compound & space group & system & expt. & functional & remark & computed direct band gap [eV] \\
\hline
orthorhombic Li$_{3}$PO$_{4}$ & Pnma & (001) in-plane biaxial strain of -3%, no out-of-plane cell relaxation & unstrained Li3PO4 (γ, Pnma): band gap = 8.0 eV (single crystal) & r2SCAN & - & 6.990 \\
monoclinic CdSnGe$_{2}$O$_{7}$ & C2 & (001)-plane biaxial strain: -0.8% & - & r2SCAN+rVV10 & - & 2.813 \\
rhombohedral In$_{2}$GaAl$_{2}$Sb$_{5}$ & R3m & - & - & HSEsol & - & 0.596 \\
GaAs & - & uniaxially strained by +1% along [111] & unstrained GaAs (F-43m): band gap = 1.5 eV (300 K) & PBE & doubtful: the gap is so narrow that the bands may be crossed or inverted & 0.065 \\
trigonal ScGe$_{2}$SbTe$_{5}$ & P3m1 & - & - & PBE0 & - & 1.258 \\
NbO2F & P4/mmm & - & NbO2F (ReO3 type, Pm-3m): optical gap = 3.1 eV (diffuse reflectance) & PBEsol & - & 1.945 \\
monoclinic Pb$_{3}$Sn$_{3}$S$_{5}$Se & Cm & - & - & PBE0 & - & 0.664 \\
trigonal Al$_{3}$As$_{2}$Sb & P3m1 & - & - & HSE06 & - & 1.421 \\
trigonal Sc$_{2}$AlN$_{3}$ & P$\bar{3}$m1 & +2% strain along the [11$\bar{2}$0] axis, no transverse cell relaxation & - & r2SCAN & - & 1.756 \\
orthorhombic GeSi$_{2}$N$_{4}$ & Imma & uniaxially strained by +2.4% along [100] & - & PBE0@PBE & - & 3.735 \\
GaN & - & (0001)-plane biaxial strain: +1.5% & unstrained GaN (P63mc): band gap = 3.39 eV (bulk) & WC & - & 1.709 \\
SiC & Cm & - & SiC (3C, F-43m): smallest direct gap = 6.0 eV (298 K) & GW (G₀W₀@PBE) & - & 3.383 \\
cubic double perovskite Ba$_{2}$YTaO$_{6}$ & - & - & band gap = 4.6 eV (powder, diffuse reflectance) & HSE06@PBE & - & 5.175 \\
monoclinic In$_{3}$GaAl$_{2}$N$_{6}$ & Cm & - & - & HSE06@PBE & - & 1.831 \\
orthorhombic SiSe$_{2}$ & Ibam & - & - & HSE06@PBE & - & 2.857 \\
Ta3VO10 & Pm & - & - & HSE03 & - & 2.929 \\
WZ InP & - & - & InP (P63mc): band gap = 1.42 eV (nanostructure, 300 K, photoluminescence) & HSE06@PBE & - & 1.136 \\
CaH2O2 & - & sheet, on the lattice of CdH2O2 & - & HSE06 & - & 5.158 \\
Ga4Se3S & P3m1 & - & - & optB88-vdW & - & 0.685 \\
cubic BaSrHfTiO$_{6}$ & F$\bar{4}$3m & at 5 GPa & - & PBE+U & - & 2.802 \\
cubic NaSrLaTeO$_{6}$ & F$\bar{4}$3m & - & - & r2SCAN & - & 3.821 \\
orthorhombic TiSiO$_{4}$ & Pmn2$_{1}$ & - & - & r2SCAN & - & 2.010 \\
monoclinic Sc$_{2}$InBN$_{4}$ & P2/m & - & - & LDA & - & 1.089 \\
monoclinic LuInTa$_{2}$O$_{8}$ & P2 & - & - & PBEsol & - & 3.683 \\
rutile TiO$_{2}$ & - & (001)-plane biaxial strain: +3.6% & unstrained TiO2 (rutile, P42/mnm): smallest direct gap = 3.2 eV & HSE03 & - & 3.103 \\
monoclinic PbTiTa$_{2}$Se$_{8}$ & Cm & - & - & HSE06 & doubtful: the step to a band edge, which was taken from another method's bands, may not hold here & 0.809 \\
rhombohedral La$_{2}$GaInO$_{6}$ & R$\bar{3}$ & - & - & HSEsol & - & 4.657 \\
InSb & - & uniaxially strained by +0.5% along [001] & unstrained InSb (sphalerite, F-43m): band gap = 0.17 eV (300 K, direct) & LAK & doubtful: the gap is so narrow that the bands may be crossed or inverted & 0.029 \\
cubic MgZrO$_{3}$ & Pm$\bar{3}$m & - & - & GW (G₀W₀@PBE) & - & 1.965 \\
orthorhombic Al$_{2}$SeS & Pmn2$_{1}$ & - & - & HSE06@PBE & - & 2.479 \\
HfTiO4 & I-4m2 & - & - & GW (G₀W₀@PBE) & - & 4.148 \\
trigonal MgCd$_{2}$ZnS$_{4}$ & P3m1 & uniaxially strained by +0.8% along [11$\bar{2}$0] & - & HSE06@PBE & - & 2.399 \\